C12H6N4 (P21/c): calculated and measured properties

Volume: calculated: r2SCAN+rVV10 10.46 Å³/atom | measured: 11.29 Å³/atom (150 K, diffraction); 11.00 Å³/atom (120 K, diffraction)